Calculated properties

Compound & Space group & Case & measured & Theory & Remark & Result \\
\hline
PtCo & Pm$\bar{3}$m & - & PtCo (P4/mmm): ordered moment 1.7 μB (powder, for Co, neutron diffraction) & WC & - & mean density of states in a window of roughly ±0.2 eV centred on E$_{F}$ 1.699 states/eV per atom; spin polarization ratio near the Fermi energy -79.54 %; highest spin moment of any atom 1.888 μB \\
WTe$_{2}$ & - & free-standing 2D crystal, biaxial in-plane strain ε = +2% & - & WC & - & ionization energy 4.9 eV \\
NbZr$_{2}$N$_{3}$ & C2/c & - & - & DFT-PBE & - & calculated density 7.517 g/cm3; average nearest-neighbor distance 2.251 Å; lattice parameter a 5.570 Å; cell length b 9.637 Å; unit cell dimension c 5.526 Å; lattice angle β of the conventional cell 109.0 degrees \\
AlHgLuC$_{2}$ & P$\bar{4}$m2 & - & - & optB88-vdW & doubtful: it includes the strain energy of another functional's geometry & ΔE$_{f}$ 0.6 eV atom⁻¹ \\
HfZrCaPbO$_{6}$ & F$\bar{4}$3m & with the lattice vectors of PbCaZrTiO$_{6}$ & - & DFT-PBE & - & average nearest-neighbor distance 2.185 Å; ⟨d$_{NN}$⟩ (Hf site, 6-fold coordination) 2.014 Å \\
CoAuAgO$_{2}$ & C2/c & - & - & PBE+U & - & highest spin moment of any atom 2.670 μB \\
Sc$_{4}$Y$_{3}$N$_{7}$ & C2/m & C2/m chemical order, 43% hetero-pairs & - & PET-OMAD-S (machine-learned potential) & - & V/N 12 A^3/atom \\
NiCoSi$_{2}$ & Pmm2 & - & - & DFT-PBEsol & - & total magnetic moment per atom 0.1 μB/atom \\